{"formula": "cubic TiIrZnCu", "sg": "F-43m, #216", "xc": "vdW-DF2", "average volume per atom [Å^3/atom]": 15}
{"formula": "orthorhombic BaYAgS3", "sg": "Cmcm, #63", "xc": "PET-OMAD-S (machine-learned potential)", "GH [GPa]": 28.06, "aggregate Young's modulus Y (VRH) [GPa]": 71.91, "VRH Poisson's ratio": 0.281, "longitudinal wave velocity of the polycrystalline aggregate [km s⁻¹]": 4.253, "S-wave velocity of the polycrystalline material [km s⁻¹]": 2.347, "Debye temperature ΘD from the average sound velocity [K]": 272.3}
{"formula": "monoclinic H4FeO2Br2", "sg": "C2/m, #12", "xc": "GGA-PBEsol", "heat of formation [eV/atom]": -0.9}
{"formula": "orthorhombic Ca2CdAs2", "sg": "Cmc21, #36", "xc": "GGA-PBEsol", "remark": "doubtful", "mean electronic dielectric constant ε∞": 11.06, "long-wavelength index of refraction (isotropic average)": 3.326}
{"formula": "Pt", "sg": "Fm-3m", "observed": "shear modulus 61 GPa (polycrystal, 291 K, pure, cast), Young's modulus 167 GPa (thin rod), C11 346.7 GPa (cubic, single crystal), C12 251 GPa (cubic, single crystal, 298 K), C44 77 GPa (extrapolated to 0 K), Poisson's ratio 0.39 (298 K, annealed)", "xc": "PET-OMAD-S (machine-learned potential)", "GH [GPa]": 39.67, "aggregate Young's modulus Y (VRH) [GPa]": 113.3, "second-order elastic constant C11 [GPa]": 296.9, "second-order elastic constant C12 [GPa]": 246.9, "second-order elastic constant C44 [GPa]": 54.09, "VRH Poisson's ratio": 0.428}
{"formula": "orthorhombic CsKPdCl4", "sg": "Pmmm, #47", "case": "biaxial ε∥ = -1.5%, (001) plane", "xc": "HSE", "theoretical band-gap energy [eV]": 3.2}
{"formula": "tetragonal Ca4La4IrRu", "sg": "I4/mmm, #139", "case": "biaxial ε∥ = -0.5%, (001) plane", "xc": "GGA-PBEsol", "DOS near EF (about ±0.2 eV) [states/eV per atom]": 0.902, "strain-induced change in total energy [meV per atom]": 0.541, "average in-plane stress (tensile positive) [GPa]": -0.449}
{"formula": "monoclinic HfZr2Ti3N6", "sg": "C2/m, #12", "xc": "HISS", "DOS near EF (about ±0.4 eV) [states/eV per atom]": 0.301, "formation energy referenced to the R-3m phases of HfTiN2 and ZrTiN2 [meV per atom]": -0.516}
{"formula": "rhombohedral Tl2FBr", "sg": "R-3m, #166", "case": "in the unit cell of Cs2FBr", "xc": "GW (G0W0@r2SCAN)", "theoretical band-gap energy [eV]": 4.3}
{"formula": "monoclinic ordered CuBS0.5Te1.5", "sg": "C2, #5", "xc": "r2SCAN+D3(BJ)", "direction-averaged hole mass mh (harmonic mean) [m0]": 0.234}
{"formula": "cubic Rb2NaBaF6", "sg": "Fm-3m, #225", "xc": "r²SCAN", "lowest q = 0 optical phonon frequency ν_opt (minus sign if imaginary) [cm^-1]": -89.96}
{"formula": "tetragonal Ag2TlBSe4", "sg": "I-4, #82", "xc": "PET-OMAD-S (machine-learned potential)", "heat of formation [eV/atom]": -0.1}
{"formula": "monoclinic CdSn2I4Br2", "sg": "C2/m, #12", "xc": "rVV10", "GH [GPa]": 7.42, "aggregate Young's modulus Y (VRH) [GPa]": 19.54, "Γ-point frequency of the computational cell's topmost phonon branch [cm^-1]": 137.9, "VRH Poisson's ratio": 0.317}
{"formula": "tetragonal K2SeI4", "sg": "I4/mmm, #139", "xc": "GGA-PBEsol", "bulk modulus B [GPa]": 10}
{"formula": "cubic NbPt3", "sg": "Pm-3m, #221", "xc": "N12", "remark": "without LO-TO splitting", "highest-frequency Γ mode without LO–TO splitting [cm^-1]": 164}
{"formula": "trigonal La2C", "sg": "P-3m1, #164", "case": "in the unit cell of Y2C", "xc": "r²SCAN", "product of resistivity and electron mean free path in the ab plane [10⁻¹⁶ Ω m²]": 50.12, "out-of-plane (c-axis) ρλ product [10⁻¹⁶ Ω m²]": 38.66}